thallous hydroxide [P-3m1] by evGW0 => calculated band gap 3.45 eV
SrRbTe4 [P4/nbm] by DFT-r2SCAN => calculated band gap 0.00 eV
KIn3S4 [I422] by DFT-r2SCAN => calculated band gap 2.13 eV
Bi2HgO2Se2 [C2/m] by HSE06+D3 => calculated band gap 1.77 eV
Hg7O6Cl2 [P-1] by DFT-r2SCAN => calculated band gap 1.81 eV
Ga2PtRu [Fm-3m] by DFT-r2SCAN => calculated band gap 0.00 eV
FeSr4Se5 [P4/nmm] by DFT-r2SCAN => calculated band gap 0.28 eV
SnBaK2Se4 [I-42d] by DFT-PBE => calculated band gap 1.06 eV
Al3FeO6 [R3] by DFT-PBEsol => calculated band gap 0.86 eV
Li3SF [R-3c] by DFT-HSE06 => calculated band gap 5.89 eV
NiLi3N [Pm-3m] by DFT-PBEsol => calculated band gap 0.00 eV
Ta2TiO6 [P42/mnm] by DFT-r2SCAN => calculated band gap 0.12 eV
CuLi2Sb [F-43m] by DFT-HSE06 => calculated band gap 0.94 eV
gallium(II) selenide [C2/m] by DD-r²SCANH with spin-orbit coupling => calculated band gap 2.69 eV [observed: GaSe (P-6m2): band gap 2.03 eV (300 K, quoted from Bube 1960)]
Mo3TlS3 [P63/m] by DFT-HSE06 => calculated band gap 0.52 eV
ThCaN2 [I41/amd] by DFT-HSE06 => calculated band gap 1.87 eV